Simulation summary

tetragonal platinum monosilicide (P4/nmm) by optB88-vdW → atomic volume 15 Å³ per atom [observed: PtSi (Pnma): volume 14.79 Å³/atom (diffraction)]
Ga4N3P (P-43m), on the lattice of Al4N3P by optB88-vdW → theoretical band gap 0.0 eV
hexagonal NiPdMn2Sb2 (P-62m) by PET-OMat-S (machine-learned potential) (remark: without LO-TO splitting) → highest phonon wavenumber at q = 0 (without LO–TO splitting) 223 cm^-1
trigonal Zn3MgSe4 (P3m1), (0001) in-plane biaxial strain of +3% by PBEsol+D3(BJ) → E(ε) − E(0) 13.49 meV per atom, half-trace of the in-plane stress tensor (compression negative) 2.995 GPa
Sc3InGaN5 (I4mm), -0.5% uniaxial strain along [001] by DFT (PBEsol) → a-axis lattice constant 3.167 Å, length of lattice vector c 22.23 Å, crystallographic density Dx 5.801 g/cc, average nearest-neighbor distance 2.158 Å, shortest Sc nearest-neighbour distance 2.115 Å, largest Sc–ligand distance in the first coordination shell 2.323 Å
tetragonal SnAl2PbO6 (P4/mmm) by MACE-MPA-0 (machine-learned potential) → atomic volume 11 Å³ per atom
rhombohedral zinc tin trioxide (R3m) by r2SCAN+D3(BJ) → CBM effective mass 0.14 mₑ
rhombohedral CuBa2O2Cl (R-3m), (0001) in-plane biaxial strain of -1% by LAK → theoretical smallest direct gap 2.766 eV
orthorhombic In2ScYN4 (Pmm2), ε_[100] = +1.6%, uniaxial by GW (G0W0 from PBE) → theoretical smallest direct gap 1.875 eV
orthorhombic AgNi4Pt2Fe5 (Pmm2), sheared by +0.75% between the [010] and [001] axes by DFT (PBEsol) → net spin moment 1.4 μ_B/atom
ZrSeTe, sheet, +3% biaxial strain in its plane by DFT (PBE) (remark: doubtful) → electron affinity χ 4.9 eV
tetragonal MnLa2SiO6 (P4/mmm) by WC (remark: doubtful: it includes the strain energy of another functional's geometry) → formation energy per atom -2.9 eV/atom
orthorhombic NiCoFe2 (Pmma) by SevenNet-l3i5 (machine-learned potential) → isotropic shear modulus μ (Hill approximation) 68.28 GPa, Young's modulus (Voigt–Reuss–Hill average) 185.7 GPa, Poisson's ratio (Voigt–Reuss–Hill average) 0.360, speed of sound (longitudinal, polycrystalline) 6.108 km/s, isotropic aggregate VS 2.860 km/s, Debye temperature ΘD from the average sound velocity 425.9 K
cubic GaInPtLi (F-43m) by DFT (PBEsol) → bulk modulus K 107 GPa
ReO3-type tungstia by DFT (PBE) → atomic volume 14 Å³ per atom [observed: WO3 (P21/c): volume 13.22 Å³/atom (diffraction)]
trigonal WTaS3Se (P3m1) by rev-vdW-DF2 → DOS within ~0.2 eV of EF 0.414 states/eV per atom